Calculated properties

Q: What does DFT (r2SCAN) give for YBSe3 in P21/c?
A: The atomic volume is 22.4 Å³ per atom.

Task: estimate the DFT (r2SCAN) result for TmNi₄P₂ in P4₂/mnm.
Answer: atomic volume 12.5 Å³ per atom

Q: What does r2SCAN+rVV10 give for TlIBr₅ in P1̄?
A: The atomic volume is 38.9 Å³ per atom.

Task: estimate the r2SCAN+U result for K₂NiZr₂F₁₂·6H₂O in P2₁/c.
Answer: atomic volume 11.0 Å³ per atom
Experimentally, it has a volume of 11.11 Å³/atom (296 K, diffraction).

Q: What does r2SCAN+U give for La₂AlVO₆ in P2₁/c?
A: The atomic volume is 11.6 Å³ per atom.

Task: estimate the r2SCAN+U result for ordered Ba₀.₅Sr₀.₅CuO₂ in Amm2.
Answer: atomic volume 15.4 Å³ per atom

Task: estimate the r2SCAN+U result for Li2CuCl4 in C2/m.
Answer: atomic volume 19.1 Å³ per atom

Q: What does DFT (r2SCAN) give for Sr₂Pt₆BAs in I4mm?
A: The atomic volume is 18.2 Å³ per atom.

Task: estimate the r2SCAN+U result for Tl₂Cu₃(SeO₃)₆ in P1̄.
Answer: atomic volume 14.4 Å³ per atom
In the lab, it shows a volume of 14.19 Å³/atom (diffraction).

Q: What does DFT (r2SCAN) give for TaW₂Mo in Pmmm?
A: The atomic volume is 16.2 Å³ per atom.

Task: estimate the DFT (r2SCAN) result for SrSbAsO₆ in P312.
Answer: atomic volume 13.5 Å³ per atom

Q: What does DFT (r2SCAN) give for Sr₄HfN₄ in P1̄?
A: The atomic volume is 19.5 Å³ per atom.

Q: What does DFT (r2SCAN) give for VPd₁₄Sn in P4/mmm?
A: The atomic volume is 15.1 Å³ per atom.

Task: estimate the r2SCAN+rVV10 result for C₁₅H₁₂N₂O₆ in P1̄.
Answer: atomic volume 9.2 Å³ per atom

Q: What does r2SCAN+rVV10 give for Cs4Sc3NpSe8 in R-3m?
A: The atomic volume is 30.1 Å³ per atom.

Task: estimate the r2SCAN+rVV10 result for C₂₂H₁₄N₂ in P1̄.
Answer: atomic volume 10.5 Å³ per atom
Experiment gives it a volume of 11.31 Å³/atom (173 K, diffraction).

Task: estimate the DFT (r2SCAN) result for RaSrZrSnO₆ in F4̄3m.
Answer: atomic volume 14.4 Å³ per atom

Task: estimate the r2SCAN+rVV10 result for Sc₂Se₃ (scandium(III) selenide) in R3̄m.
Answer: atomic volume 25.6 Å³ per atom

Q: What does DFT (r2SCAN) give for Ba₄Sr₃Mg₂ in C2/m?
A: The atomic volume is 51.5 Å³ per atom.

Task: estimate the DFT (r2SCAN) result for Ti₂Co in Cmcm.
Answer: atomic volume 14.4 Å³ per atom
As measured, Ti2Co (Fd-3m) has a volume of 12.70 Å³/atom (diffraction).

Task: estimate the DFT (r2SCAN) result for Zr9Ir7In14 in Fm-3m.
Answer: atomic volume 20.9 Å³ per atom

Task: estimate the r2SCAN+rVV10 result for C₁₈H₁₄Cl₂OTi in P1̄.
Answer: atomic volume 10.8 Å³ per atom

Task: estimate the DFT (r2SCAN) result for MgCu₆Al₈ in R3̄.
Answer: atomic volume 14.8 Å³ per atom

Task: estimate the DFT (r2SCAN) result for Li₄Pu₃SbS₈ in R3̄m.
Answer: atomic volume 21.3 Å³ per atom

Q: What does r2SCAN+rVV10 give for SrPu₄S₈ in C2/m?
A: The atomic volume is 29.9 Å³ per atom.

Task: estimate the DFT (r2SCAN) result for K5WO6 in C2/m.
Answer: atomic volume 17.0 Å³ per atom

Task: estimate the DFT (r2SCAN) result for NaBi₂SbO₆ in R3.
Answer: atomic volume 14.2 Å³ per atom

Task: estimate the r2SCAN+U+rVV10 result for KTi₂Br₇ in P2₁/m.
Answer: atomic volume 29.7 Å³ per atom

Q: What does r2SCAN+rVV10 give for CoHf₆Br₁₅ in Im3̄m?
A: The atomic volume is 27.0 Å³ per atom.

Task: estimate the DFT (r2SCAN) result for LaV₂Al₂₀ in Fd3̄m.
Answer: atomic volume 16.5 Å³ per atom
In experiments on it, the volume is 16.99 Å³/atom (293 K, diffraction).

Task: estimate the DFT (r2SCAN) result for RuRh₂Pt in I4̄m2.
Answer: atomic volume 14.0 Å³ per atom

Task: estimate the r2SCAN+rVV10 result for LaCeH₂Br₄ in P6̄m2.
Answer: atomic volume 25.0 Å³ per atom